Calculated properties

Formula, Space group, Theory, Result, experiment
Bi2MnTe4, R-3m, r2SCANh, spin magnetic moment of Mn 4.58 μ_B, "ordered moment 4.04 μB (for Mn, 10 K, neutron powder diffraction)"
AlB2-type MnB2, P6/mmm, revPBE, spin magnetic moment of Mn 2.33 μ_B, "ordered moment 2.6 μB (for Mn, 77 K)"
MnPd, Pm-3m, BEEF-vdW, spin magnetic moment of Mn 3.98 μ_B, "MnPd (CuAuI type, P4/mmm): ordered moment 4.4 μB (for Mn, 298 K, neutron diffraction)"
MnWO4, P2/c, optB88-vdW, spin magnetic moment of Mn 3.92 μ_B, "ordered moment 4.5 μB (wolframite, monoclinic P2/c, for Mn, 9 K, neutron diffraction)"
iseite (Mn2Mo3O8), -, PBEsol, spin magnetic moment of Mn 3.81 μ_B; spin magnetic moment of Mo 0.01 μ_B, "ordered moment 4.3 μB (for Mn, 4.2 K, neutron powder diffraction)"
rutile MnF2, -, rev-vdW-DF2, spin magnetic moment of Mn 4.14 μ_B, "ordered moment 5.04 μB (rutile, single crystal, for Mn, high-energy nonresonant magnetic x-ray diffraction)"
Cu2MnIn, Fm-3m, PBE, spin magnetic moment of Mn 3.65 μ_B, -
BaMn2P2, I4/mmm, r2SCAN+rVV10, spin magnetic moment of Mn 3.67 μ_B, "ordered moment 4.2 μB (ThCr2Si2-type tetragonal, powder, for Mn, neutron diffraction)"
tetragonal Mn2Sb, P4/nmm, PBEsol, spin magnetic moment of Mn 2.97 μ_B, "ordered moment 3.87 μB (Cu2Sb type, for Mn, site M(II))"
α-MnMoO4, C2/m, r2SCAN, spin magnetic moment of Mn 4.08 μ_B, -
cubic Cs2KMnF6, -, r2SCANh, spin magnetic moment of Mn 3.29 μ_B, -
FeB-type MnB, -, PBE, spin magnetic moment of Mn 1.81 μ_B, -
pyrite-type MnTe2, Pa-3, BEEF-vdW, spin magnetic moment of Mn 4.24 μ_B, "ordered moment 5 μB (cubic, for Mn, 4.2 K)"
alpha-MnAs, -, rVV10, spin magnetic moment of Mn 2.85 μ_B; spin magnetic moment of As 0.10 μ_B, "ordered moment 3.5 μB (NiAs type, powder, for Mn, 130 K, magnetic form factor extrapolated to zero scattering vector, neutron diffraction), ordered moment 0.23 μB (NiAs type, for As, induced, antiparallel to Mn moment, neutron diffraction)"
Mn2SiO4, Pnma, r2SCAN0, spin magnetic moment of Mn 4.29 μ_B, "ordered moment 2.56 μB (tephroite, single crystal, for Mn, 20 K, M1 site, antiferromagnetic component, in applied magnetic field, polarized neutron diffraction)"
Heusler Ru2MnSi, Fm-3m, HSE06+D3, spin magnetic moment of Mn 3.62 μ_B, -
Pd2MnSn, Fm-3m, r2SCAN, spin magnetic moment of Mn 4.21 μ_B, ordered moment 4.2 μB (for Mn)
2-MnP4, P-1, HSEsol, spin magnetic moment of Mn 0.00 μ_B, -
beta-MnS, F-43m, BLYP, spin magnetic moment of Mn 3.91 μ_B, "ordered moment 5 μB (β, for Mn, 4.7 K)"
sursassite (Mn2Al3Si3O11(OH)3), -, RPBE, spin magnetic moment of Mn 4.23 μ_B, -
hexagonal YMnO3, P63cm, r2SCAN0, spin magnetic moment of Mn 3.28 μ_B, "ordered moment 3.3 μB (hexagonal, for Mn, 10 K, neutron powder diffraction)"
tetragonal Mn2B, I4/mcm, LAK, spin magnetic moment of Mn 2.89 μ_B; spin magnetic moment of B 0.00 μ_B, -
Mn2O3, Pbca, SCAN, spin magnetic moment of Mn 3.25 μ_B, "ordered moment 4.2 μB (for Mn, 2 K, neutron powder diffraction)"
Heusler Mn2VAl, -, PBE0, spin magnetic moment of Mn 3.89 μ_B; spin magnetic moment of V 2.51 μ_B, "ordered moment 1.5 μB (L21, for Mn, 298 K, neutron powder diffraction), ordered moment 0.9 μB (for V, by neutron diffraction)"